Simulation summary

Task: estimate the DFT-PBEsol result for CsCl-type MgPd (Pm-3m) (+1% uniaxial strain along [001]).
Answer: volume 15.5 Å³ per atom
As measured, unstrained MgPd (Pm-3m) has a volume of 15.19 Å³/atom (diffraction).

Task: estimate the PET-OMAD-S (machine-learned potential) result for As1 In5 P3 Sb1 (R3m).
Answer: volume 27.6 Å³ per atom

Task: estimate the DFT-r2SCAN result for NbN (Fm-3m).
Answer: volume 10.7 Å³ per atom
Experiment gives NbN (Fm-3m) a volume of 10.57 Å³/atom (diffraction).

Q: What does PET-OMAD-S (machine-learned potential) give for Y2CdS4 (I-42d)?
A: The volume is 23.5 Å³ per atom.

Q: What does optB88-vdW give for Pb1 Sn1 Te2 (Pmma) (+0.5% (001) biaxial strain)?
A: The volume is 35.5 Å³ per atom.

Task: estimate the DFT-PBEsol result for alpha-Ga2O3 (R-3c) (-3% biaxial strain in the (0001) plane).
Answer: volume 9.4 Å³ per atom
Experiment gives unstrained Ga2O3 (C2/m) a volume of 10.44 Å³/atom (273 K, diffraction).

Q: What does MACE-MPA-0 (machine-learned potential) give for L10 PdZn?
A: The volume is 14.5 Å³ per atom.
Experimentally, it has a volume of 14.06 Å³/atom (diffraction).

Q: What does DFT-PBEsol give for Mo1 Ni3 (Pmmn)?
A: The volume is 11.4 Å³ per atom.
Experiment gives Mo1 Ni3 (Pmmn) a volume of 11.90 Å³/atom (diffraction).

Q: What does DFT-r2SCAN give for Ni1 Pt1 Si1 (F$\bar{4}$3m) (pressure: 10 GPa)?
A: The volume is 13.7 Å³ per atom.

Task: estimate the DFT-PBE result for Sc3AlO6 (R3).
Answer: volume 11.1 Å³ per atom

Q: What does DFT-PBEsol give for Hf2 O8 Si1 Ti1 (I$\bar{4}$m2)?
A: The volume is 11.3 Å³ per atom.

Q: What does DFT-PBEsol give for InBNSb (R3m)?
A: The volume is 17.1 Å³ per atom.

Q: What does DFT-r2SCAN give for SrCr2As2 (I4/mmm) (+2.4% uniaxial strain along [001]) (remark: doubtful: it relaxed to a cell whose proportions differ from the given one's by over 8%)?
A: The volume is 21.0 Å³ per atom.

Q: What does DFT-PBEsol give for cubic KTaO$_{3}$ (-3.6% (001) biaxial strain)?
A: The volume is 12.0 Å³ per atom.
Experimentally, unstrained KTaO3 (Pm-3m) has a volume of 12.69 Å³/atom (298 K, diffraction).

Task: estimate the PET-OMat-S (machine-learned potential) result for Al2 As1 Ga1 P2 (Imm2).
Answer: volume 21.7 Å³ per atom

Task: estimate the rev-vdW-DF2 result for Ge4 S1 Se3 (Pm) (-3% (001) biaxial strain).
Answer: volume 21.8 Å³ per atom

Q: What does PET-OMat-S (machine-learned potential) give for Hf1 Mo4 N6 Zr1 (P3m1) (+0.8% (0001) biaxial strain)?
A: The volume is 10.8 Å³ per atom.

Q: What does DFT-r2SCAN give for Al1 Ga5 Sb6 (P3m1)?
A: The volume is 29.0 Å³ per atom.

Q: What does DFT-r2SCAN give for As2 Ge1 S2 Te2 (Imm2)?
A: The volume is 25.3 Å³ per atom.

Q: What does MACE-MPA-0 (machine-learned potential) give for Pt1 Si4 (P4/nbm) (-3% uniaxial strain parallel to [100])?
A: The volume is 15.2 Å³ per atom.

Q: What does DFT-PBEsol give for Ba3 O9 Ti2 Zr1 (P4mm) (pressure: 5 GPa)?
A: The volume is 12.9 Å³ per atom.

Q: What does rev-vdW-DF2 give for Hf1 Se4 Ti1 (R$\bar{3}$m) (pressure: 6 GPa)?
A: The volume is 19.4 Å³ per atom.

Task: estimate the PET-MAD-S 1.6 (machine-learned potential) result for Br3 Cl1 Li4 (Pm$\bar{3}$m).
Answer: volume 19.5 Å³ per atom

Task: estimate the PBE+D3(BJ) result for Al1 B1 P2 (P$\bar{3}$m1).
Answer: volume 14.2 Å³ per atom